DFT results

1. NiTeSe4 [P-1]: r²SCAN+rVV10 lowest q = 0 optical phonon frequency ν_opt (minus sign if imaginary) 64.80 1/cm
2. tetragonal Cu3 Mg2 W1 [P4/mmm]: PBEsol (remark: without LO-TO splitting) top zone-centre optical mode 264 1/cm
3. cubic Ga1 Hf2 Li1 [Fm-3m]: PBEsol single-crystal elastic constant C44 76.68 GPa, direction-averaged ω_p 3.448 eV, ρ × λ (directional average) 18.06 10⁻¹⁶ Ω m², ν_H 0.330
4. 1T-titanium ditelluride: LDA volume per atom 25 Å^3/atom; vs experimental value: volume = 26.76 Å³/atom (diffraction)
5. orthorhombic SrHfO3 (strontium hafnate) [Cmcm]: HSE06 theoretical band gap 4.6 eV; vs experimental value: SrHfO3 (cubic perovskite, Pm-3m): band gap = 6.1 eV
6. tetragonal Ge1 Pb3 Se4 [P4/mmm]: LDA (remark: doubtful: it includes the strain energy of another functional's geometry) ΔH_f -0.4 eV/atom
7. scheelite-type SrMoO4 [I41/a], +1.5% biaxial strain in the (001) plane: HSE06 theoretical lowest direct bandgap 5.243 eV
8. monoclinic Al2 Ir1 [C2/m]: AM05 (remark: doubtful: it includes the strain energy of another functional's geometry) ΔH_f -0.5 eV/atom
9. Nb2GaC [R3m]: PBEsol phonon-limited basal-plane resistivity at room temperature 12.95 micro-ohm cm, phonon resistivity ρ_ph parallel to c at room temperature 65.25 micro-ohm cm, e-ph coupling constant 0.340, electronic mean free path at room temperature 8.069 nm
10. In3GaP3Sb [Cm]: PBEsol Debye temperature Θ_D from the average sound velocity 273.9 K
11. rhombohedral Be1 Cd1 Se4 Zn2 [R3m]: HSE06 theoretical band gap 2.1 eV
12. Ba2NiAgAs2 [P-6m2]: PET-OMat-S (machine-learned potential) single-crystal elastic constant C44 24.21 GPa, ν_H 0.295, speed of sound (longitudinal, polycrystalline) 3.654 km s⁻¹, polycrystalline transverse sound velocity 1.971 km s⁻¹, Debye temperature Θ_D from the average sound velocity 219.2 K
13. trigonal Hg2 Mg1 Te6 Zn3 [P3m1]: optB88-vdW volume per atom 32 Å^3/atom
14. In2ZnSiN4 [Pm]: SCAN+rVV10 volume per atom 13 Å^3/atom
15. trigonal Ni1 Pt1 Si1 [P3m1]: MACE-MPA-0 (machine-learned potential) Hill shear modulus 45.38 GPa, Young's modulus E in the Hill approximation 124.8 GPa, single-crystal elastic constant C11 266.8 GPa, single-crystal elastic constant C12 166.1 GPa, single-crystal elastic constant C13 134.7 GPa, single-crystal elastic constant C33 166.1 GPa
16. tetragonal Rb2MnCl4 (rubidium tetrachloromanganate(II)) [I4/mmm]: HISS highest spin moment of any atom 4.624 μ_B; vs experimental value: ordered moment = 4.4 μB (tetragonal, for Mn, 4.2 K)
17. rhombohedral Sr2NF (strontium nitride fluoride) [R-3m]: MVS theoretical band gap 2.3 eV
18. tetragonal P2 Y1 Zr1 [P4/mmm]: vdW-DF-cx average DOS within approximately ±0.2 eV of the Fermi level 0.340 states/eV per atom, average band velocity magnitude at E_F 7.241 10⁵ m/s
19. tetragonal S1 Sc2 [P4/nmm], +1.5% biaxial strain in (100), no Poisson relaxation: r2SCAN average DOS within approximately ±0.2 eV of the Fermi level 0.743 states/eV per atom, elastic strain energy 4.923 meV per atom, average in-plane stress (tensile positive) 2.417 GPa
20. rhombohedral As1 O3 Y1 [R3m]: TM harmonic average of the effective mass of holes over crystal directions 2.284 m0
21. Y4NO3 [Pm-3m]: HSE06 ΔH_f -2.6 eV/atom
22. monoclinic Ag1 Cd1 Pt3 [P2/m]: HSE06 average DOS within approximately ±0.4 eV of the Fermi level 0.407 states/eV per atom, energy of mixing ΔE_mix (reference states: Pt3Ag2 and Pt3Cd2, both in space group R-3m) -34.36 meV per atom
23. CaAg2 [Imma], +1.5% biaxial strain in the (010) plane: HSE06 volume per atom 24 Å^3/atom; vs experimental value: unstrained CaAg2 (Imma): volume = 23.05 Å³/atom (diffraction)
24. trigonal S1 Te1 V1 [P3m1]: HSE06+D3(BJ) theoretical band gap 0.0 eV